HSE run on triclinic MnVP2O8F2 (space group #2) finished: a-axis length = 5.051 angstrom, unit-cell parameter b = 5.106 angstrom, unit-cell parameter c = 7.284 angstrom
r²SCAN run on La3Ga3Al (space group P-1) finished: a-axis length = 4.645 angstrom, unit-cell parameter b = 6.070 angstrom, unit-cell parameter c = 14.00 angstrom
GGA-PBEsol run on ScAgAs2, (101)-oriented film, about 11 Å thick (on the ordered crystal's own axes) finished: a-axis length = 3.847 angstrom, unit-cell parameter b = 10.44 angstrom, average nearest-neighbor distance = 2.662 angstrom, vertical distance between the top and bottom atoms = 9.549 angstrom
r²SCAN run on tetragonal BaIrNiAs2 (space group #119) finished: a-axis length = 4.053 angstrom, unit-cell parameter c = 12.74 angstrom, ρ = 8.538 g/cm3, average nearest-neighbor distance = 2.614 angstrom, min. internuclear distance = 2.410 angstrom
GGA-PBEsol run on rhombohedral RbPt2S3 (space group #166), substitutional silver on the platinum site (6-fold site), 1 in 8 finished: a-axis length = 7.126 angstrom, unit-cell parameter c = 19.75 angstrom, mean dopant-site bond length (CN = 6) = 2.509 angstrom, relative change in mean atomic volume = 0.533 %
r²SCAN run on tetragonal ordered Ge0.2Si0.8 (space group #88), substitutional arsenic on the germanium site, 1 in 8 finished: a-axis length = 8.667 angstrom, unit-cell parameter c = 5.474 angstrom, mean dopant-site bond length (CN = 4) = 2.436 angstrom, relative change in mean atomic volume = -0.239 %
r²SCAN run on tetragonal NbPt6In (space group #123), substitutional tantalum on the niobium site, 1 in 4 finished: a-axis length = 3.997 angstrom, unit-cell parameter c = 7.976 angstrom, mean dopant-site bond length (CN = 12) = 2.781 angstrom, relative change in mean atomic volume = -0.021 %
GGA-PBEsol run on VOF2 (space group Cc), Cr substituting for V, 1 in 8 finished: a-axis length = 8.915 angstrom, unit-cell parameter b = 5.280 angstrom, unit-cell parameter c = 5.230 angstrom, mean distance between the dopant and the closest atom = 1.809 angstrom, relative change in mean atomic volume = -3.486 %
r²SCAN run on tetragonal TiNb2Ru3 (space group #123), substitutional tantalum on the titanium site, 1 in 4 finished: a-axis length = 3.061 angstrom, unit-cell parameter c = 9.869 angstrom, mean dopant-site bond length (CN = 8) = 2.660 angstrom, relative change in mean atomic volume = 0.829 %
r²SCAN run on monoclinic IrSnSe (space group #14), substitutional antimony on the tin site, 1 in 12 finished: a-axis length = 6.436 angstrom, unit-cell parameter b = 6.368 angstrom, unit-cell parameter c = 6.473 angstrom, mean dopant-site bond length (CN = 4) = 2.659 angstrom, relative change in mean atomic volume = 0.166 %
r²SCAN run on Nb4Pt (space group C2/m) finished: a-axis length = 13.42 angstrom, unit-cell parameter b = 4.652 angstrom, unit-cell parameter c = 2.776 angstrom, ρ = 10.94 g/cm3, average nearest-neighbor distance = 2.745 angstrom, interaxial angle β in the conventional cell = 96.86 deg
rVV10 run on 6R-TaSe2, substitutional germanium on the tantalum site (site 2 of 2), 1 in 8 finished: a-axis length = 3.569 angstrom, unit-cell parameter c = 37.94 angstrom, mean dopant-site bond length (CN = 6) = 2.784 angstrom, relative change in mean atomic volume = 2.486 %
r²SCAN run on monoclinic ordered AlP0.5Sb0.5 (space group #8) finished: a-axis length = 13.64 angstrom, unit-cell parameter b = 4.115 angstrom, unit-cell parameter c = 11.63 angstrom, interaxial angle β in the conventional cell = 115.2 deg
HSE run on CsAgBr2 (space group P4/nmm) finished: a-axis length = 5.342 angstrom, unit-cell parameter c = 10.39 angstrom, ρ = 4.485 g/cm3, average nearest-neighbor distance = 2.952 angstrom, min. internuclear distance = 2.649 angstrom
r2SCAN+D3(BJ) run on monoclinic ZrSe3 (space group #11) finished: a-axis length = 5.430 angstrom, unit-cell parameter b = 3.759 angstrom, unit-cell parameter c = 9.484 angstrom [experimental value: a = 5.411, b = 3.749, c = 9.44 Å (on the paper's own axes)]
r²SCAN run on triclinic CrRh2Se4 (space group #2) finished: a-axis length = 3.670 angstrom, unit-cell parameter b = 6.508 angstrom, unit-cell parameter c = 6.697 angstrom
GGA-PBEsol run on Cr3W4CN6 (space group P3m1), V substituting for W (site 3 of 4), 8.33% V (remark: doubtful) finished: a-axis length = 2.792 angstrom, unit-cell parameter c = 19.02 angstrom, mean dopant-site bond length (CN = 6) = 2.120 angstrom, relative change in mean atomic volume = -0.595 %
GGA-PBEsol run on ErCu2In (space group Fm-3m), Ge substituting for In, 1 in 8 finished: a-axis length = 6.496 angstrom, mean dopant-site bond length (CN = 8) = 2.775 angstrom, relative change in mean atomic volume = -1.295 %
r²SCAN run on monoclinic Cu2MoO5 (space group #12) finished: a-axis length = 9.520 angstrom, unit-cell parameter b = 6.466 angstrom, unit-cell parameter c = 8.056 angstrom
r²SCAN run on orthorhombic LaRhNiAl2 (space group #67) finished: a-axis length = 6.068 angstrom, unit-cell parameter b = 6.071 angstrom, unit-cell parameter c = 9.859 angstrom
GGA-PBEsol run on MnPt5Ni6 (space group Cmmm) finished: a-axis length = 3.746 angstrom, unit-cell parameter b = 11.23 angstrom, unit-cell parameter c = 7.195 angstrom, ρ = 15.18 g/cm3, average nearest-neighbor distance = 2.570 angstrom, min. internuclear distance = 2.545 angstrom
rVV10 run on monoclinic AsOF (space group #4) finished: a-axis length = 4.000 angstrom, unit-cell parameter b = 4.503 angstrom, unit-cell parameter c = 5.541 angstrom
r2SCAN+rVV10 run on rhombohedral Tl2ZrBr6 (space group #148), substitutional lead on the thallium site, 1 in 8 finished: a-axis length = 7.426 angstrom, unit-cell parameter c = 18.00 angstrom, mean dopant-site bond length (CN = 9) = 3.477 angstrom, relative change in mean atomic volume = 0.328 %
r²SCAN run on cubic InSnBi (space group #216) finished: a-axis length = 7.397 angstrom, ρ = 7.261 g/cm3, average nearest-neighbor distance = 3.203 angstrom, mean interatomic distance between bismuth and its 4 nearest neighbouring atoms = 3.203 angstrom